LDA predicts that a (101) film of Ti3MoCo2 (about 9 Å thick ({310} on the underlying cubic axes)) has a computed bandgap of 0.0 eV.

LDA gives ordered In₀.₆Ga₀.₄P [C2] a computed bandgap of 0.7 eV.

HSE06 gives the (100) surface of lutetium scandium oxide LuScO₃ [Pnma] (slab thickness = 11.3 Å) a computed bandgap of 4.6 eV.

HSE12 predicts that the (001) surface of La-Pb compound LaPb [I4₁/amd] (slab thickness = 5.5 Å) has a computed bandgap of 0.0 eV.

HSE06 gives the (010) surface of ordered Cd₀.₅Hg₀.₅Se₀.₅Te₀.₅ [Pmc2₁] (slab thickness = 7.7 Å) a computed bandgap of 1.5 eV.

HSE06 gives the (100) surface of calcium cadmium arsenide Ca₂CdAs₂ [Cmc2₁] (slab thickness = 8.6 Å) a computed bandgap of 1.1 eV. Measurements on bulk Ca2CdAs2 (Cmc21) find a band gap of 1.0 eV (UV/vis absorption).

HSE06 predicts that Zr3RhNi2Ga3 [P-62m] has a computed bandgap of 0.0 eV.

LDA gives the (100) surface of Zn₂GaPN₄ [I4̄] (slab thickness = 4.5 Å) a computed bandgap of 0.7 eV.